formula	space group	case	theory	volume [Å³/atom]	lab value
Zn2GaAl3O8	Cm	-3% biaxial strain in the (010) plane	DFT-LDA	9.5	-
GaSe	F-43m	-	PBE+D3(BJ)	28.4	GaSe (P63/mmc): volume 24.13 Å³/atom (diffraction)
cadmium metasilicate	Pmn21, orthorhombic	P = 2 GPa	DFT (PBE)	12.7	CdSiO3 (P21/c) at ambient pressure: volume 12.62 Å³/atom (293 K, diffraction)
Ga3AlN4	Cm	-	DFT (PBE)	11.5	-